Calculated properties

Calculations on PbAg2Se2 (space group P-3m1) with PBEsol yield an elastic stiffness c44 of 21.15 GPa, an isotropic Poisson ratio (VRH) of 0.366, a polycrystalline longitudinal sound velocity of 3.252 km s⁻¹, a S-wave velocity of the polycrystalline material of 1.494 km s⁻¹ and an elastic Debye temperature θD of 174.7 K.
With PET-OMAD-S (machine-learned potential), we obtain for BiGaO3 (space group R3c) an elastic stiffness c44 of 39.94 GPa, an isotropic Poisson ratio (VRH) of 0.332, a polycrystalline longitudinal sound velocity of 4.460 km s⁻¹, a S-wave velocity of the polycrystalline material of 2.235 km s⁻¹ and an elastic Debye temperature θD of 325.6 K.
Calculations on CaLaZn (space group I4mm) with SevenNet-l3i5 (machine-learned potential) yield an elastic stiffness c44 of 11.65 GPa, an isotropic Poisson ratio (VRH) of 0.304, a polycrystalline longitudinal sound velocity of 2.851 km s⁻¹, a S-wave velocity of the polycrystalline material of 1.514 km s⁻¹ and an elastic Debye temperature θD of 160.6 K.
Calculations on NaRhTe2 (space group R3m) with PBEsol yield an elastic stiffness c44 of 7.85 GPa, an isotropic Poisson ratio (VRH) of 0.339, a polycrystalline longitudinal sound velocity of 3.285 km s⁻¹, a S-wave velocity of the polycrystalline material of 1.622 km s⁻¹ and an elastic Debye temperature θD of 184.9 K.
Calculations on LuH2I (space group R-3m) with MACE-MPA-0+D3(BJ) (machine-learned potential) yield an elastic stiffness c44 of 13.44 GPa and an isotropic Poisson ratio (VRH) of 0.219.
Calculations on In2SnSe (space group I-42d) with r2SCAN yield an elastic stiffness c44 of 23.30 GPa, an isotropic Poisson ratio (VRH) of 0.313, a polycrystalline longitudinal sound velocity of 3.445 km s⁻¹, a S-wave velocity of the polycrystalline material of 1.796 km s⁻¹ and an elastic Debye temperature θD of 186.2 K.
Calculations on CaSiO2S (space group P4mm) with SevenNet-l3i5 (machine-learned potential) yield an elastic stiffness c44 of 63.98 GPa, an isotropic Poisson ratio (VRH) of 0.233, a polycrystalline longitudinal sound velocity of 8.191 km s⁻¹, a S-wave velocity of the polycrystalline material of 4.833 km s⁻¹ and an elastic Debye temperature θD of 669.7 K.
With PET-MAD-S 1.6 (machine-learned potential), we obtain for InGaBP3 (space group P63mc) an elastic stiffness c44 of 42.58 GPa, an isotropic Poisson ratio (VRH) of 0.266, a Vickers hardness (empirical model) of 7.314 GPa, a polycrystalline longitudinal sound velocity of 6.006 km s⁻¹, a S-wave velocity of the polycrystalline material of 3.392 km s⁻¹ and an elastic Debye temperature θD of 421.3 K.
Calculations on Ti4NiCu (space group P4/mmm) with EAM (force field) (remark: doubtful: it relaxed to a cell whose proportions differ from the given one's by over 8%) yield an elastic stiffness c44 of 79.01 GPa, an isotropic Poisson ratio (VRH) of 0.353, a polycrystalline longitudinal sound velocity of 5.414 km s⁻¹, a S-wave velocity of the polycrystalline material of 2.578 km s⁻¹ and an elastic Debye temperature θD of 346.0 K.
With MACE-MPA-0 (machine-learned potential), we obtain for ordered PdNiGe0.5Si0.5 (space group P4mm) an elastic stiffness c44 of 51.23 GPa, an isotropic Poisson ratio (VRH) of 0.386, a polycrystalline longitudinal sound velocity of 4.775 km s⁻¹, a S-wave velocity of the polycrystalline material of 2.058 km s⁻¹ and an elastic Debye temperature θD of 291.4 K.
Calculations on TePBr (space group P3m1) with PET-OMat-S+D3(BJ) (machine-learned potential) yield an elastic stiffness c44 of 12.13 GPa and an isotropic Poisson ratio (VRH) of 0.298.
Calculations on TaW2Ru2 (space group I4/mmm) with MACE-MPA-0 (machine-learned potential) yield an elastic stiffness c44 of 101.2 GPa, an isotropic Poisson ratio (VRH) of 0.415, a polycrystalline longitudinal sound velocity of 4.441 km s⁻¹, a S-wave velocity of the polycrystalline material of 1.690 km s⁻¹ and an elastic Debye temperature θD of 229.3 K.
With PET-MAD-S 1.6 (machine-learned potential), we obtain for ordered ScTe0.5S0.5 (space group P6_3/mmc) an elastic stiffness c44 of 64.05 GPa, an isotropic Poisson ratio (VRH) of 0.248, a polycrystalline longitudinal sound velocity of 5.471 km s⁻¹, a S-wave velocity of the polycrystalline material of 3.168 km s⁻¹ and an elastic Debye temperature θD of 379.2 K.
With SevenNet-0 (machine-learned potential), we obtain for Cu2AuBiSe4 (space group I-42m) an elastic stiffness c44 of 7.92 GPa, a highest Gamma-point phonon wavenumber of the calculated cell of 172.4 cm⁻¹ and an isotropic Poisson ratio (VRH) of 0.444.
With PET-MAD-S 1.6+D3(BJ) (machine-learned potential), we obtain for CsK2F3 (space group P-3m1) an elastic stiffness c44 of 21.47 GPa, an isotropic Poisson ratio (VRH) of 0.304, a polycrystalline longitudinal sound velocity of 3.883 km s⁻¹, a S-wave velocity of the polycrystalline material of 2.061 km s⁻¹ and an elastic Debye temperature θD of 248.6 K.
With LDA, we obtain for Ir2Si (space group Fm-3m) an elastic stiffness c44 of 46.87 GPa, an isotropic Poisson ratio (VRH) of 0.378, a polycrystalline longitudinal sound velocity of 4.975 km s⁻¹, a S-wave velocity of the polycrystalline material of 2.204 km s⁻¹ and an elastic Debye temperature θD of 303.6 K.
With PET-OMat-S (machine-learned potential), we obtain for Al4BAs3P2 (space group R3m) an elastic stiffness c44 of 41.71 GPa, an isotropic Poisson ratio (VRH) of 0.254, a Vickers hardness (empirical model) of 7.037 GPa, a polycrystalline longitudinal sound velocity of 6.573 km s⁻¹, a S-wave velocity of the polycrystalline material of 3.776 km s⁻¹ and an elastic Debye temperature θD of 455.5 K.
With PET-MAD-S 1.6 (machine-learned potential), we obtain for Pb3CdSe2Te2 (space group R3m) an elastic stiffness c44 of 22.31 GPa, an isotropic Poisson ratio (VRH) of 0.333, a polycrystalline longitudinal sound velocity of 2.907 km s⁻¹, a S-wave velocity of the polycrystalline material of 1.456 km s⁻¹ and an elastic Debye temperature θD of 155.6 K.
Experimentally, CuInS2 (I-42d) has a Debye temperature of 273 K (chalcopyrite, low-temperature limit, T to 0 K). Calculations on chalcopyrite copper indium disulfide (space group I-42d) with PBEsol yield an elastic stiffness c44 of 38.69 GPa, an isotropic Poisson ratio (VRH) of 0.343, a polycrystalline longitudinal sound velocity of 4.787 km s⁻¹, a S-wave velocity of the polycrystalline material of 2.341 km s⁻¹ and an elastic Debye temperature θD of 284.8 K.
Calculations on IrNiCuAl (space group F-43m) with SOGGA11 yield an elastic stiffness c44 of 110.9 GPa and an isotropic Poisson ratio (VRH) of 0.355.
Calculations on Sc3Al2GaN6 (space group P3m1) with PET-MAD-S 1.6 (machine-learned potential) yield an elastic stiffness c44 of 66.22 GPa, an isotropic Poisson ratio (VRH) of 0.325, a polycrystalline longitudinal sound velocity of 8.127 km s⁻¹, a S-wave velocity of the polycrystalline material of 4.139 km s⁻¹ and an elastic Debye temperature θD of 594.3 K.
With PET-OMat-S (machine-learned potential), we obtain for Hf2VC2 (space group R-3m) an elastic stiffness c44 of 34.74 GPa, an isotropic Poisson ratio (VRH) of 0.315, a polycrystalline longitudinal sound velocity of 5.084 km s⁻¹, a S-wave velocity of the polycrystalline material of 2.640 km s⁻¹ and an elastic Debye temperature θD of 371.5 K.
Calculations on Ga2GeTe (space group I-42d) with PBEsol yield an elastic stiffness c44 of 38.10 GPa, a highest Gamma-point phonon wavenumber of the calculated cell of 286.8 cm⁻¹, an isotropic Poisson ratio (VRH) of 0.255, a polycrystalline longitudinal sound velocity of 4.135 km s⁻¹, a S-wave velocity of the polycrystalline material of 2.372 km s⁻¹ and an elastic Debye temperature θD of 263.9 K.
Calculations on BaPb3O4 (space group I4mm) with PBEsol (remark: doubtful: it relaxed to a cell whose proportions differ from the given one's by over 8%) yield an elastic stiffness c44 of 15.48 GPa.
Experiment gives Zr5Pt3 (P63/mcm) a Debye temperature of 190 K (from the heat capacity, on a polycrystal). With PET-MAD-S 1.6 (machine-learned potential), we obtain for Zr5Pt3 (space group P-4m2) an elastic stiffness c44 of 18.72 GPa, an isotropic Poisson ratio (VRH) of 0.380, a polycrystalline longitudinal sound velocity of 3.945 km s⁻¹, a S-wave velocity of the polycrystalline material of 1.738 km s⁻¹ and an elastic Debye temperature θD of 218.2 K.
With MACE-MPA-0 (machine-learned potential), we obtain for LaHgPO (space group P4/nmm) an elastic stiffness c44 of 16.30 GPa, an isotropic Poisson ratio (VRH) of 0.348, a polycrystalline longitudinal sound velocity of 3.712 km s⁻¹, a S-wave velocity of the polycrystalline material of 1.794 km s⁻¹ and an elastic Debye temperature θD of 221.3 K.
With PET-MAD-S 1.6 (machine-learned potential), we obtain for Ba3S2Se (space group P-3m1) an elastic stiffness c44 of 32.57 GPa, an isotropic Poisson ratio (VRH) of 0.245, a polycrystalline longitudinal sound velocity of 4.176 km s⁻¹, a S-wave velocity of the polycrystalline material of 2.426 km s⁻¹ and an elastic Debye temperature θD of 247.0 K.
Calculations on HfMnAu4 (space group P4/mmm) with MACE-MPA-0 (machine-learned potential) yield an elastic stiffness c44 of 54.07 GPa and an isotropic Poisson ratio (VRH) of 0.368.
With PET-OMat-S (machine-learned potential), we obtain for NbGe2 (space group I4/mmm) an elastic stiffness c44 of 116.0 GPa, an isotropic Poisson ratio (VRH) of 0.237, a polycrystalline longitudinal sound velocity of 5.435 km s⁻¹, a S-wave velocity of the polycrystalline material of 3.192 km s⁻¹ and an elastic Debye temperature θD of 412.3 K.
Calculations on LuNbN2 (space group P6_3/mmc) with PBEsol yield an elastic stiffness c44 of 195.9 GPa, an isotropic Poisson ratio (VRH) of 0.213, a polycrystalline longitudinal sound velocity of 6.928 km s⁻¹, a S-wave velocity of the polycrystalline material of 4.184 km s⁻¹ and an elastic Debye temperature θD of 611.8 K.
Calculations on ordered SrS0.25Se0.75 (space group P4/mmm) with PET-OMAD-S (machine-learned potential) yield an elastic stiffness c44 of 20.61 GPa, an isotropic Poisson ratio (VRH) of 0.248, a polycrystalline longitudinal sound velocity of 4.381 km s⁻¹, a S-wave velocity of the polycrystalline material of 2.535 km s⁻¹ and an elastic Debye temperature θD of 272.8 K.
With PET-OMAD-S (machine-learned potential), we obtain for BaAuZn2 (space group R-3m) an elastic stiffness c44 of 10.34 GPa, an isotropic Poisson ratio (VRH) of 0.368, a polycrystalline longitudinal sound velocity of 2.936 km s⁻¹, a S-wave velocity of the polycrystalline material of 1.342 km s⁻¹ and an elastic Debye temperature θD of 156.1 K.